DFT results

| compound | space group | case | method | remark | highest zone-center phonon frequency [cm-1] | experiment |
|---|---|---|---|---|---|---|
| PbBi2Te4 | I-4m2 | - | GFN1-xTB (tight binding) | without LO-TO splitting | 156 | - |
| trigonal ordered Zn0.5Hg0.5S | P3m1, no. 156 | in the CdHgS2 lattice | GGA-PBE | without LO-TO splitting | 258 | - |
| rock-salt CTa | - | - | SevenNet-l3i5 (machine-learned potential) | without LO-TO splitting | 495 | - |
| hexagonal CNNbTa | P-6, no. 174 | - | MACE-MPA-0 (machine-learned potential) | without LO-TO splitting | 552 | - |
| α-OSn | P4/nmm, no. 129 | (001) biaxial strain, ε = +1.2% | rev-vdW-DF2 | without LO-TO splitting | 423 | - |
| β-CSi | - | (001) biaxial strain, ε = +3% | GGA-PBEsol | without LO-TO splitting | 756 | unstrained CSi (3C (zinc blende), F-43m): highest zone-centre phonon 797.5 cm⁻¹ (292 K, FTIR reflectance) |
| HfS2 | - | sheet | PET-OMat-S+D3(BJ) (machine-learned potential) | without LO-TO splitting | 320 | - |
| α-MoSi2 | I4/mmm | -1.5% biaxial strain in the (110) plane | GGA-PBE | without LO-TO splitting | 450 | unstrained MoSi2 (I4/mmm): highest zone-centre phonon 440 cm⁻¹ (Raman scattering) |
| wolframite-type GaO4Ta | - | - | GGA-PBEsol | without LO-TO splitting | 823 | - |
| RhPt | R-3m | -1.6% biaxial strain in the (0001) plane | PET-MAD-S 1.6 (machine-learned potential) | without LO-TO splitting | 229 | - |
| cubic HfTa2 | Fd-3m, no. 227 | - | revPBE | without LO-TO splitting | 222 | - |
| trigonal F6Na2V | P-31m, no. 162 | - | PET-OMat-S (machine-learned potential) | without LO-TO splitting | 573 | - |